Within B3LYP, hambergite (BBe₂HO₄) (remark: of the electrons alone, at long wavelengths) is found to have a refractive index of 1.57 and a birefringence Δn of 0.0728. Experimentally, it has a refractive index of 1.5873 (hambergite, orthorhombic, at 589 nm, biaxial crystal) and a size of the birefringence of 0.072 (hambergite, single crystal, at 589 nm).

Ga₃O₁₄Si₂Sr₃Ta (P321) was studied in revPBE+D3 (remark: of the electrons alone, at long wavelengths), where its refractive index equals 1.85 and its birefringence Δn equals 0.0707.

Within revPBE+D3, NH6AsO4 (I-42d) (remark: of the electrons alone, at long wavelengths) is found to have a refractive index of 1.61 and a birefringence Δn of 0.105. When it is measured, the refractive index is 1.5721 (tetragonal, at 656 nm, in the basal plane).

gamma-CuI (on the r2SCAN+rVV10 structure) was studied in r2SCAN with spin-orbit coupling, by independent particles and with the shift to HSE06's gap, at long wavelengths, where its refractive index equals 2.31 and its birefringence Δn equals 0.000. In the lab, it shows a refractive index of 2.346 (marshite, at 589 nm, natural crystal).

phenakite-type Li₂MoO₄ was studied in PBE (remark: of the electrons alone, at long wavelengths), where its refractive index equals 1.68 and its birefringence Δn equals 0.00616.

Within HSE06+D3, Al₂O₄Zn spinel (remark: of the electrons alone, at long wavelengths) is found to have a refractive index of 1.77 and a birefringence Δn of 0.000. As measured, it has a refractive index of 1.79 (spinel, at 589 nm, mineral gahnite).

chalcopyrite ZnGeP2 (I-42d) was studied in RPBE (remark: of the electrons alone, at long wavelengths), where its refractive index equals 3.48 and its birefringence Δn equals 0.0592. As measured, it has a refractive index of 3.14 (at 2300 nm) and a size of the birefringence of 0.0397 (long-wavelength infrared).

wolframite-type MgMoO₄ was studied in r2SCAN (remark: of the electrons alone, at long wavelengths), where its refractive index equals 2.11 and its birefringence Δn equals 0.264. In the lab, MgMoO4 (C2/m) shows a refractive index of 1.84 (powder, at 589 nm, greatest principal value, grain immersion in white light).

Within revPBE, Ba3MgTa2O9 (P-3m1) (remark: of the electrons alone, at long wavelengths) is found to have a refractive index of 2.12 and a birefringence Δn of 0.0302.

c-In₂O₃ was studied in HSEsol (remark: of the electrons alone, at long wavelengths), where its refractive index equals 2.01 and its birefringence Δn equals 0.000. In experiments on In2O3 (Ia-3), the refractive index is 1.95 (at 1250 nm).

Within revPBE+D3, antifluorite GeMg₂ (remark: of the electrons alone, at long wavelengths) is found to have a refractive index of 3.88 and a birefringence Δn of 0.000. Experiment gives it a refractive index of 3.73.

Within HSE06, zinc-blende ClCu (F4̄3m) (remark: of the electrons alone, at long wavelengths) is found to have a refractive index of 1.91 and a birefringence Δn of 0.000. Experiment gives ClCu (F-43m) a refractive index of 1.92 (at 5000 nm).

perovskite KZnF3 (Pm-3m) was studied in BLYP (remark: of the electrons alone, at long wavelengths), where its refractive index equals 1.53 and its birefringence Δn equals 0.000. As measured, it has a refractive index of 1.53 (at 589 nm).

GaN was studied in revPBE (remark: of the electrons alone, at long wavelengths), where its refractive index equals 2.47 and its birefringence Δn equals 0.0384. Experimentally, it has a refractive index of 2.29 (wurtzite, at 1240 nm).

scheelite-type MoO₄Sr (I4₁/a) was studied in HSEsol (remark: of the electrons alone, at long wavelengths), where its refractive index equals 1.84 and its birefringence Δn equals 0.00226. Experimentally, it has a refractive index of 1.94 (scheelite, single crystal).

Within PBE+U, FeHoO₃ (Pnma) (remark: of the electrons alone, at long wavelengths) is found to have a refractive index of 2.50 and a birefringence Δn of 0.0811. As measured, FeHoO3 (Pnma) has a size of the birefringence of 0.042 (orthorhombic perovskite, at 633 nm).

Within PBEsol, monoclinic La₂O₇Ti₂ (remark: of the electrons alone, at long wavelengths) is found to have a refractive index of 2.39 and a birefringence Δn of 0.125.

NaCl-type HLi was studied in revPBE (remark: of the electrons alone, at long wavelengths), where its refractive index equals 2.04 and its birefringence Δn equals 0.000. In experiments on it, the refractive index is 1.9847 (at 589.2 nm, 298 K, prism refraction).

K2NiF4-type O₄Sr₂Ti was studied in PBE0 (remark: of the electrons alone, at long wavelengths), where its refractive index equals 2.04 and its birefringence Δn equals 0.0266.

rutile O₂Ti (P4₂/mnm) was studied in r2SCAN+D3 (remark: of the electrons alone, at long wavelengths), where its refractive index equals 2.64 and its birefringence Δn equals 0.221. When it is measured, the refractive index is 2.903 (rutile, at 589 nm, higher of two principal indices) and the size of the birefringence is 0.287 (rutile, mean value).

α-Bi₂O₅Se (Aem2) was studied in LDA (remark: of the electrons alone, at long wavelengths), where its refractive index equals 2.32 and its birefringence Δn equals 0.112.

rhombohedral perovskite AlO₃Pr was studied in PBE+D3 (remark: of the electrons alone, at long wavelengths), where its refractive index equals 2.15 and its birefringence Δn equals 0.0244.

Within r2SCAN+rVV10 with independent particles and r2SCAN+rVV10's gap, at long wavelengths, rock-salt BrNa (on the r2SCAN+rVV10 structure) is found to have a refractive index of 1.72 and a birefringence Δn of 0.000. Experiment gives it a refractive index of 1.641 (NaCl type, at 589 nm, 291 K).

TlCl (Pm-3m) (on the r2SCAN+rVV10 structure) was studied in r2SCAN+rVV10 with independent particles and G0W0's gap, at long wavelengths, where its refractive index equals 2.18 and its birefringence Δn equals 0.000. Experimentally, it has a refractive index of 2.247 (at 589 nm, 298 K).